The (110) facet of CuCa<sub>3</sub>N<sub>2</sub>O in P4/mmm (7.4 Å film) was studied in HISS, where its electronic DOS in a window of about ±0.2 eV centered on the Fermi energy equals 0.328 states/eV per atom. a (0 1 0)-oriented Rb2LiAs surface in Cmcm (16.4 Å thick layer) was studied in DFT-HSE06, where its computed bandgap energy equals 0.3 eV. A zirconium dopant on a calcium site in La<sub>2</sub>MgCa in P4/mmm (1 in 8) was studied in r2SCAN+SOC, where its electronic DOS in a window of about ±0.4 eV centered on the Fermi energy equals 1.185 states/eV per atom. Within vdW-DF-cx, a neutral copper-site vacancy (site 3 of 3) in GaCu<sub>4</sub>Ca<sub>2</sub>Si<sub>3</sub> in P-4m2 (30-atom cell, from the pure elements) (remark: doubtful: it includes the strain energy of another functional's geometry) is found to have a formation energy of 0.9 eV. Within DFT (LDA), TaNb2WC3 in R3m is found to have an electronic DOS in a window of about ±0.4 eV centered on the Fermi energy of 0.443 states/eV per atom. Within DFT-PBEsol, a (001) surface slab of VHf<sub>4</sub>C<sub>5</sub> (about 11 Å thick ({100} on the underlying cubic axes), with Si for the outermost C) is found to have a ⟨d<sub>NN</sub>⟩ of 2.259 Å, a separation of the outermost nuclei along the surface normal of 11.61 Å and a separation between a replacement atom and the closest atom in the rest of the thin film of 2.678 Å. The (11-20) facet of Mo<sub>4</sub>W<sub>3</sub>Ta<sub>2</sub> in P-3m1 (8.9 Å film) was studied in r2SCAN+SOC, where its electronic DOS in a window of about ±0.2 eV centered on the Fermi energy equals 0.658 states/eV per atom. Within rVV10, a 2D slab of Mo<sub>4</sub>WS<sub>10</sub> in Cm (1 layer) is found to have a valence band maximum below the vacuum level of 6.0 eV. A selenium dopant on a magnesium site in wurtzite-stannite Cu<sub>2</sub>MgSiS<sub>4</sub> (1 in 4) was studied in DFT-PBEsol, where its computed width of the largest electronic gap close to E<sub>F</sub> equals 0.978 eV and its computed energy of the lowest unoccupied state relative to the highest occupied state equals 0.978 eV. As measured, undoped Cu2MgSiS4 (orthorhombic, Pmn21) has a band gap of 3.2 eV. Ni<sub>5</sub>CuSb<sub>2</sub> in I4/mmm was studied in DFT (LDA) (remark: doubtful: it includes the strain energy of another functional's geometry), where its Ni<sub>3</sub>Sb–Cu<sub>3</sub>Sb mixing energy (Pm-3m endmembers as reference) equals 14.92 meV per atom. A chlorine dopant on a sulfur site (next to 1 Nb and 2 Ta) in WNb<sub>2</sub>TaS<sub>8</sub> in Pmm2 (1 in 16) was studied in r2SCAN+D3(BJ), where its electronic DOS in a window of about ±0.4 eV centered on the Fermi energy equals 0.406 states/eV per atom. The (11-20) facet of InTeS<sub>2</sub> in R-3m (13.2 Å film) was studied in DFT-HSE06 (remark: doubtful: it includes the strain energy of another functional's geometry), where its surface formation energy equals 0.3 J m⁻². Within DFT-HSE06, a neutral zirconium-site vacancy in Al<sub>4</sub>Cr<sub>2</sub>Zr in I4/mmm (28-atom cell) (remark: doubtful: the cells may differ in a second way, such as a distortion that only some of them made, so their differences needn't come from the stated change) is found to have an electronic DOS in a window of about ±0.4 eV centered on the Fermi energy of 0.430 states/eV per atom. Within GFN1-xTB (tight binding), Ge<sub>7</sub>Si in P-4m2 is found to have a computed energy of the lowest unoccupied state relative to the highest occupied state of 0.054 eV. Within SCAN+rVV10, a neutral chlorine-site vacancy in a sheet of TeAsCl (36-atom cell) is found to have a total magnetization of the cell of 1 μB and a max. atomic spin moment m<sub>s</sub> of 0.091 μB. Within DFT-r2SCAN, HgCd<sub>5</sub>S<sub>3</sub>TeSe<sub>2</sub> in Cm is found to have a formation energy per atom of -0.6 eV atom⁻¹. Within DFT-r2SCAN, RhCoP in P4/nmm is found to have a length of lattice vector a of 3.515 Å, a lattice parameter c of 5.708 Å, a ρ of 9.082 g cm⁻³, a ⟨d<sub>NN</sub>⟩ of 2.221 Å and a smallest interatomic separation of 2.213 Å. The (11-20) facet of GeSi<sub>6</sub>C in R3m (7.4 Å film) was studied in DFT-HSE06 (remark: doubtful), where its E<sub>vac</sub> − E<sub>CBM</sub> equals 5.0 eV. The (110) facet of AlCuNiNb in F-43m (6.3 Å film) was studied in DFT-PBEsol, where its surface formation energy equals 2.1 J m⁻². GaAgP<sub>2</sub>Se<sub>6</sub> in C2 was studied in DFT (LDA), where its computed bandgap energy equals 0.4 eV. In the lab, GaAgP2Se6 (α, orthorhombic, Pbca) shows a band gap of 2.6 eV. Within PET-OMat-S (machine-learned potential), the (11-20) surface of InSbTe2 in R3m (4.3 Å film) is found to have a surface formation energy of 0.1 J m⁻². Within DFT-r2SCAN, a sheet of HfTiSnS6 in Cm (thickness of 3 layers) is found to have an average electron effective mass of 0.56 m₀. Within HISS, a sheet of Sn2HfF8 in C2/m (1 layer) is found to have an E<sub>vac</sub> − E<sub>CBM</sub> of 1.3 eV. A cobalt dopant on a niobium site (4-fold site) in gamma-Nb<sub>4</sub>N<sub>3</sub> in I4/mmm (25% Co) was studied in LDA (VWN), where its electronic DOS in a window of about ±0.4 eV centered on the Fermi energy equals 0.709 states/eV per atom. A neutral O interstitial in Ru4Rh5 in I4/mmm (27-atom cell, Rh-rich) was studied in DFT-PBEsol, where its formation energy equals 1.4 eV. The (110) surface of La2ScAg in P4mm (20.1 Å film) was studied in DFT-r2SCAN, where its work function Φ equals 2.9 eV. An aluminum dopant on a copper site in MnCu<sub>6</sub>O<sub>8</sub> in I4/mmm (1 in 12) was studied in DFT-PBEsol (remark: doubtful), where its substitution energy equals -3.8 eV. The (110) surface of Cd2OTe in I-42d (8.2 Å film) was studied in TM (remark: doubtful: it includes the strain energy of another functional's geometry), where its surface formation energy equals 0.5 J m⁻². Within DFT (LDA), the (110) facet of NbLaO<sub>4</sub> in Cmc2<sub>1</sub> (7.6 Å film) (remark: doubtful: it includes the strain energy of another functional's geometry) is found to have a surface formation energy of 1.1 J m⁻². A (001) surface slab of Ni<sub>2</sub>Ir<sub>5</sub>Fe<sub>2</sub> (about 11 Å thick (on the ordered crystal's own axes)) was studied in DFT-PBEsol (remark: not the ground state), where its length of lattice vector a equals 3.752 Å, its b lattice parameter equals 11.04 Å, its ⟨d<sub>NN</sub>⟩ equals 2.546 Å and its separation of the outermost nuclei along the surface normal equals 9.215 Å. The (110) facet of Al<sub>2</sub>Ca<sub>4</sub>N in I4<sub>1</sub>/amd (8.5 Å film) was studied in DFT-r2SCAN, where its work function Φ equals 2.7 eV. Within DFT-r2SCAN, RuDyAsO in P4/nmm is found to have a V/N of 17 Å³ per atom. When it is measured, the volume is 16.20 Å³/atom (295 K, diffraction).